| compound | space group | system | functional | remark | result | experimental value |
|---|---|---|---|---|---|---|
| Zr2CoPtSi2 | C2/m | - | r²SCAN | - | N(E) within ~0.2 eV of EF 0.460 states/eV per atom; VRH shear modulus G 113.9 GPa; Young's modulus E in the Hill approximation 285.1 GPa; Poisson's ratio (Voigt–Reuss–Hill average) 0.252; isotropic aggregate VP 6.256 km/s; transverse wave speed cT in a polycrystalline solid 3.602 km/s | - |
| europium disilicide | I41/amd | - | HSE06 | - | N(E) within ~0.2 eV of EF 0.221 states/eV per atom; spin polarization P close to the Fermi level 1.48 %; maximum site-projected spin moment 6.847 Bohr magnetons | - |
| WNb6 | I4/mmm | - | r²SCAN | - | N(E) within ~0.2 eV of EF 1.253 states/eV per atom | - |
| Co4PtAl5 | P4/mmm | +0.8% biaxial strain in the (001) plane | optB88-vdW | - | N(E) within ~0.2 eV of EF 0.411 states/eV per atom | - |
| TiNbGa2As2 | P4mm | - | r²SCAN | - | N(E) within ~0.2 eV of EF 0.458 states/eV per atom; VRH shear modulus G 64.58 GPa; Young's modulus E in the Hill approximation 165.1 GPa; elastic stiffness c11 217.9 GPa; elastic stiffness c12 104.1 GPa; elastic stiffness c13 65.89 GPa | - |
| Au5Cd | P-62m | on the lattice of Au5Zn | HSE06 | - | N(E) within ~0.2 eV of EF 0.222 states/eV per atom | - |
| Y4Zn3Ga | R-3m | uniaxial [1-100] strain of +3.6% | mBEEF | - | N(E) within ~0.2 eV of EF 0.801 states/eV per atom | - |
| cubic niobium-three-tin | - | ε = +2.4% along [001], all other strain components zero | HISS | - | N(E) within ~0.2 eV of EF 0.883 states/eV per atom; energy relative to the unstrained structure 4.133 meV atom⁻¹; σ (uniaxial, tension positive) 5.367 GPa | - |
| Pt2Si3 | P63/mmc | under 4 GPa pressure | r²SCAN | - | N(E) within ~0.2 eV of EF 0.242 states/eV per atom | - |
| Sn4FeAl2O | P-3m1 | - | GAM | - | N(E) within ~0.2 eV of EF 0.564 states/eV per atom; spin polarization P close to the Fermi level -42.57 %; maximum site-projected spin moment 2.918 Bohr magnetons | - |
| Zr2NiGeSi | C2/m | +2.4% (001) biaxial strain | HSE06 | - | N(E) within ~0.2 eV of EF 0.370 states/eV per atom; energy relative to the unstrained structure 15.45 meV atom⁻¹; average in-plane stress (tensile positive) 6.287 GPa | - |
| BaInO3 | Pm-3m | - | r2SCAN-L | - | N(E) within ~0.2 eV of EF 1.058 states/eV per atom | - |
| LaPtAlGe | Cmcm | uniaxial [010] strain of -1% | TM | - | N(E) within ~0.2 eV of EF 0.613 states/eV per atom | - |
| Cr3Au5 | Cmmm | under 6 GPa pressure | r²SCAN | not the ground state | N(E) within ~0.2 eV of EF 0.479 states/eV per atom; spin polarization P close to the Fermi level 33.31 %; maximum site-projected spin moment 3.946 Bohr magnetons | - |
| NbRu2Zn | Fm-3m | at the lattice parameters of WRu2Zn | SCAN | - | N(E) within ~0.2 eV of EF 0.782 states/eV per atom; average vF 3.850 10⁵ m/s | - |
| NbIr2Al5 | I4/mmm | on the lattice of NbNi2Al5 | LDA | - | N(E) within ~0.2 eV of EF 0.119 states/eV per atom | - |
| WV2O6 | C2 | ferromagnetic order | PBEsol | - | N(E) within ~0.2 eV of EF 0.411 states/eV per atom; spin polarization P close to the Fermi level 56.97 %; maximum site-projected spin moment 1.278 Bohr magnetons | WV2O6 (P42/mnm): ordered moment = 0.9 μB (for V, neutron powder diffraction) |
| Nb2Si2CGe3 | Cmm2 | at the lattice parameters of Pb2Si2CGe3 | LDA | - | N(E) within ~0.2 eV of EF 0.906 states/eV per atom | - |
| TiNbSn2As2 | P4mm | +4.5% biaxial strain in the (001) plane, other dimensions held | BEEF-vdW | - | N(E) within ~0.2 eV of EF 0.489 states/eV per atom; energy relative to the unstrained structure 53.63 meV atom⁻¹; average in-plane stress (tensile positive) 8.410 GPa | - |
| Ta2HfS2Se4 | P3m1 | - | r2SCAN+rVV10 | - | N(E) within ~0.2 eV of EF 0.585 states/eV per atom | - |
| BC2V6 | R-3 | -1% (0001) biaxial strain | PBEsol | - | N(E) within ~0.2 eV of EF 0.798 states/eV per atom; energy relative to the unstrained structure 3.814 meV atom⁻¹; average in-plane stress (tensile positive) -5.282 GPa | - |
| PdAg | Pmmn | - | r²SCAN | doubtful: the average over energy may be far from the value at the Fermi level itself, and can even change the other way | N(E) within ~0.2 eV of EF 0.494 states/eV per atom | - |
| Ga2B3As3Sb2 | Imm2 | on the lattice of Al2B3As3Sb2 | SG4 | - | N(E) within ~0.2 eV of EF 0.110 states/eV per atom | - |
| SrAuAs | P-6m2 | - | LDA (VWN) | - | N(E) within ~0.2 eV of EF 0.243 states/eV per atom; average vF 3.728 10⁵ m/s | - |